crystal; symmetry; case; method; remark; result; lab value
ordered Ta0.5Nb0.5N; Amm2, No. 38; -; DFT-HSE06; -; "electronic DOS in a window of about ±0.4 eV centered on the Fermi energy 0.133 states/eV per atom; energy relative to the composition-weighted average of NbN and TaN in their P63/mmc forms -6.518 meV atom⁻¹"; -
MnAl4; Im-3m; on the lattice of MnGa4; TPSS; -; "electronic DOS in a window of about ±0.4 eV centered on the Fermi energy 0.458 states/eV per atom; largest single-site spin moment (m_max) 1.048 μB"; -
AlGa5PN5; P3m1, No. 156; -; DFT-HSE06; -; electronic DOS in a window of about ±0.4 eV centered on the Fermi energy 0.031 states/eV per atom; -
In2Ga4AsP3Bi2; C2, No. 5; -; DFT-PBEsol; -; "electronic DOS in a window of about ±0.4 eV centered on the Fermi energy 0.131 states/eV per atom; highest phonon frequency at q = 0 for the cell used in the calculation 321.4 cm^-1"; -
WMoNb3; Cmcm, No. 63; -; DFT-HSE06; -; "electronic DOS in a window of about ±0.4 eV centered on the Fermi energy 0.733 states/eV per atom; energy relative to the composition-weighted average of Nb3Mo2 and Nb3W2 in their I4/mmm forms 2.321 meV atom⁻¹"; -
Co10NbTi; C2/m, No. 12; -; DFT-r2SCAN; doubtful; "electronic DOS in a window of about ±0.4 eV centered on the Fermi energy 0.726 states/eV per atom; spin polarization near the Fermi level -53.78 %; highest phonon frequency at q = 0 for the cell used in the calculation 296.1 cm^-1; largest single-site spin moment (m_max) 1.784 μB; energy relative to the composition-weighted average of TiCo5 and NbCo5 in their Cmmm forms 0.023 meV atom⁻¹"; -
Zr4S2Se5Te; P3m1, No. 156; -; BEEF-vdW; -; electronic DOS in a window of about ±0.4 eV centered on the Fermi energy 0.238 states/eV per atom; -
Pd3NiSi8; Pm-3m, No. 221; -; DFT-HSE06; -; electronic DOS in a window of about ±0.4 eV centered on the Fermi energy 0.254 states/eV per atom; -
Ta3P5; Cmcm, No. 63; biaxial ε_∥ = -1.5%, (010) plane; DFT-r2SCAN; -; "electronic DOS in a window of about ±0.4 eV centered on the Fermi energy 0.519 states/eV per atom; strain energy per atom 5.316 meV atom⁻¹; avg. in-plane stress (+ = tension) -2.916 GPa"; -
TiCrSe2; P-31m; -; PBEsol+SOC; doubtful; "electronic DOS in a window of about ±0.4 eV centered on the Fermi energy 0.727 states/eV per atom; largest single-site spin moment (m_max) 3.045 μB; maximum absolute m_orb over all atomic sites 0.019 μB"; -
ZnCdMnO3; P-3m1, No. 164; cell parameters taken from MgCdZnO3; DFT-r2SCAN; -; "electronic DOS in a window of about ±0.4 eV centered on the Fermi energy 0.223 states/eV per atom; spin polarization near the Fermi level 97.96 %; largest single-site spin moment (m_max) 4.360 μB"; -
Rh9Cr2V; P-3m1, No. 164; -; DFT-PBEsol; -; "electronic DOS in a window of about ±0.4 eV centered on the Fermi energy 0.928 states/eV per atom; spin polarization near the Fermi level 30.36 %; G_VRH 178.5 GPa; modulus of elasticity (Hill average) 440.9 GPa; elastic constant C11 541.7 GPa; elastic constant C12 160.3 GPa"; -
HfPt4Se9Te; P3m1; -; rMS-RPBEl; -; electronic DOS in a window of about ±0.4 eV centered on the Fermi energy 0.225 states/eV per atom; -
Ga4Mn; Im-3m, No. 229; P = 2 GPa; rMS-RPBEl; -; "electronic DOS in a window of about ±0.4 eV centered on the Fermi energy 0.264 states/eV per atom; largest single-site spin moment (m_max) 1.475 μB"; Ga4Mn (Im-3m): ordered moment 0.8 μB (for Mn, at 1.5 K, by neutron powder diffraction, on a polycrystal)
Y6P3TeSe2; C2/m; -; DFT-PBEsol; -; "electronic DOS in a window of about ±0.4 eV centered on the Fermi energy 0.335 states/eV per atom; G_VRH 52.90 GPa; modulus of elasticity (Hill average) 131.2 GPa; Poisson's ratio (Voigt–Reuss–Hill average) 0.240; longitudinal acoustic velocity (polycrystalline average) 5.353 km s⁻¹; polycrystalline transverse sound velocity 3.131 km s⁻¹"; -
Ga2AlPt3Y6; C2, No. 5; -; DFT-r2SCAN; -; "electronic DOS in a window of about ±0.4 eV centered on the Fermi energy 0.728 states/eV per atom; highest phonon frequency at q = 0 for the cell used in the calculation 298.3 cm^-1; energy relative to the composition-weighted average of Y2PtAl and Y2PtGa in their Amm2 forms -1.102 meV atom⁻¹"; -
TaPd; P4/mmm; -; DFT-HSE06; -; "electronic DOS in a window of about ±0.4 eV centered on the Fermi energy 0.565 states/eV per atom; highest phonon frequency at q = 0 for the cell used in the calculation 216.0 cm^-1"; -
VTaN2; P-6, No. 174; -; MS0; -; electronic DOS in a window of about ±0.4 eV centered on the Fermi energy 0.211 states/eV per atom; -
ZrTi2Os3; P-3m1; -; DFT-PBEsol; -; "electronic DOS in a window of about ±0.4 eV centered on the Fermi energy 0.238 states/eV per atom; G_VRH 122.8 GPa; modulus of elasticity (Hill average) 316.6 GPa; highest phonon frequency at q = 0 for the cell used in the calculation 281.8 cm^-1; energy relative to the composition-weighted average of TiOs and ZrOs in their Pm-3m forms 52.95 meV atom⁻¹; Poisson's ratio (Voigt–Reuss–Hill average) 0.289"; -
AlIn3PNSb2; Pm, No. 6; -; DFT-r2SCAN; -; "electronic DOS in a window of about ±0.4 eV centered on the Fermi energy 0.111 states/eV per atom; highest phonon frequency at q = 0 for the cell used in the calculation 648.6 cm^-1"; -
Nb6Pt3CuNi2; C2/m; at 5 GPa; r²SCAN+SOC; -; electronic DOS in a window of about ±0.4 eV centered on the Fermi energy 0.631 states/eV per atom; -
Mo2NbW6Ta3; Immm, No. 71; -; DFT-HSE06; -; electronic DOS in a window of about ±0.4 eV centered on the Fermi energy 0.414 states/eV per atom; -
Ti6CN5; P-6m2; -; DFT-PBEsol; doubtful; "electronic DOS in a window of about ±0.4 eV centered on the Fermi energy 0.709 states/eV per atom; spin polarization near the Fermi level 10.18 %"; -
Hf2Pd3Ag; P4mm; -; r²SCAN+SOC; -; electronic DOS in a window of about ±0.4 eV centered on the Fermi energy 0.379 states/eV per atom; -